| formula | space group | system | functional | remark | result | measured |
|---|---|---|---|---|---|---|
| Ga2AlV3O12 | P-1 | - | r²SCAN | - | formation energy from the elements -2.46 eV/atom | - |
| TbFeO3 | R3c | - | r²SCAN+U | - | piezoelectric charge coefficient d33 along the direction of its maximum 23.9 pC/N; maximum longitudinal piezoelectric constant e33 3.29 C/m2; max. clamped-film piezoelectric constant e31,f 1.08 C/m2; hydrostatic piezoelectric coefficient dh 18.1 pC/N; lowest eigenvalue of the piezoelectric strain tensor d_3jk (field along polar axis 3) -2.9 pC/N; highest piezoelectric charge constant in shear 19.0 pC/N | - |
| GdMgRuB6 | P2/m | - | r²SCAN | - | calculated Eg 0.00 eV | - |
| Zr3SeS5 | Pnma | (101) surface | r²SCAN+rVV10 | perhaps lowered by a distortion | surface energy σ 0.27 J m⁻² | - |
| TiPdSn | P63mc | (10-12) surface | r²SCAN | may be polar | surface energy σ 1.78 J m⁻² | - |
| spinel ZnGa2O4 | Fd-3m | temperature: 300 | Boltzmann equation in r²SCAN | - | lattice thermal conductivity (κxx + κyy + κzz)/3 at 300 K (r2SCAN, BTE) 23.80 W/m-K; lowest directional κL at 300 K (r2SCAN) 23.8 W/m-K; highest-to-lowest directional ratio of lattice thermal conductivity κl at 300 K obtained by solving the BTE with r2SCAN force constants 1.00; average phonon linewidth-to-frequency ratio at 300 K from the Boltzmann transport equation with r2SCAN 1.55 %; fraction of the phonon thermal conductivity carried by interband tunneling at 300 K (r2SCAN BTE) 3.29 % | thermal conductivity 22.9 W/(m K) (single crystal, 295 K, 2-omega method) |
| CsGa5Sb6 | P4_2/nnm | - | r²SCAN+rVV10 | - | formation energy from the elements -0.26 eV/atom | - |
| delafossite CuAlO2 | R-3m | element: Cu | r²SCAN, harmonic | - | lowest optical phonon frequency ω_opt(Γ) in r2SCAN (< 0 if imaginary) 158 cm^-1; r2SCAN frequency of the highest-lying Γ phonon before the LO-TO correction 773 cm^-1; lowest r2SCAN phonon frequency at zone-boundary points q = G/2 (negative if imaginary) 77 cm^-1; frequency of the leading phonon instability in r²SCAN (negative, 0 if no mode is unstable) 0 cm^-1; upper limit of the r2SCAN phonon spectrum 881 cm^-1; centre of gravity of the r²SCAN vibrational density of states 420 cm^-1 | highest zone-centre phonon 767.2 cm⁻¹ (rhombohedral delafossite, Raman spectroscopy) |
| ZnBe2V2O8 | P-3 | - | HSE06 | - | calculated smallest direct band-gap energy Eg,dir 4.89 eV | - |
| NaGeBO3 | P63 | - | HSE06 | - | ε_inf 2.42; frequency of the lowest Γ-point optical mode 25 cm^-1; highest phonon frequency at Γ with the non-analytical term correction 1381 cm^-1 | - |
| ScTi3N4 | Pm-3m | spin-orbit: if heavy | phonons alone in r²SCAN, at 300 K | - | r2SCAN electron-phonon resistivity at 300 K, SOC-corrected where applicable 18.79 uOhm cm; r2SCAN electron mean free path at 300 K, including any spin-orbit correction 4.2 nm | - |
| ZnO2 | Pa-3 | - | HSE06 | - | atomic volume 9.7 Å³/atom | - |
| Y2Zr3O9 | P-1 | - | r²SCAN | without LO-TO splitting | highest Γ-point phonon frequency 825 cm^-1 | - |
| cubic Laves phase MgZn2 | - | - | r²SCAN | - | total magnetic moment per atom 0.00 Bohr magnetons per atom | - |
| Rb4KBa | P-3m1 | non-spin-polarized | r²SCAN | - | calculated Eg 0.00 eV | - |
| KCuRh2O4 | P-3m1 | - | r²SCAN+U | - | bulk elastic modulus 152 GPa | - |
| La3Cu3BiSb3 | R3c | - | r²SCAN | - | bulk elastic modulus 72 GPa | - |
| CuAuAs2Te2(1 1 0) surface | P2_1/c | - | r²SCAN+rVV10 | - | surface energy σ 0.41 J m⁻² | - |
| BeGeAs2(1 1 0) surface | I-42d | - | r²SCAN | - | surface energy σ 0.92 J m⁻² | - |
| In8Hf2O15 | C2/c | - | r²SCAN | - | formation energy from the elements -2.13 eV/atom | - |
| ErNbRuOs | F-43m | (111) surface | r²SCAN | - | surface energy σ 2.40 J m⁻² | - |
| Zn3BeSe4 | I-42m | - | r²SCAN | - | atomic volume 21.2 Å³/atom | - |
| AgBi8Cu7O8Se2S6 | C2 | - | Meep, on r²SCAN+rVV10 with the gap of HSE06 | - | TM transmittance of the wire-grid polarizer at 248 nm 41 % | - |
| CdPo | F-43m | temperature: 300 | Boltzmann equation in PET-MAD, on a structure that the potential relaxed and DFT didn't | - | off-diagonal fraction κOD/κL at 300 K (phonon Boltzmann transport, MLFF) 1.46 %; fraction of the scattering of heat-carrying phonons arising from four-phonon (4ph) processes at 300 K in a Boltzmann transport calculation with a machine learning interatomic potential (MLIP) 46.8 %; thermal-conductivity-weighted median phonon mean free path at 300 K from the BTE with a machine-learning interatomic potential 268.5 nm; MLIP lattice thermal conductivity in the a direction at 300 K from the phonon BTE 5.79 W/m-K; MLIP-BTE κl ∥ b at 300 K 5.79 W/m-K; lattice thermal conductivity along [001] at 300 K obtained by solving the BTE with MLIP force constants 5.79 W/m-K | - |